First-principles data

Experimentally, Rh2FeSn (I4/mmm) has a saturation moment per atom of 0.925 μB. At the OFR2 level, Rh2FeSn in I4/mmm shows a largest site-resolved magnetic moment of 3.20 Bohr magnetons, a magnetic polarization J of 0.79 T, an absolute DOS spin polarization at E_F of 21 % and a FM stabilisation energy against the most favourable competing order of 92 meV per magnetic atom.
According to r2SCAN+rVV10, HgCd2Se2S in Cmc21 has a D_calc of 6.21 g/cm³, an E_hull (compound itself excluded from the hull) of 29 meV per atom and an E_coh per atom of 2.54 eV per atom.
According to r2SCAN+rVV10, BaGa2Te4 in I422 has a heat of formation of -0.93 eV per atom.
According to r2SCAN+U, Ni2FeSbO6 in R3 has a rigidity modulus of 93 GPa and a Young's modulus (Y) of 241 GPa.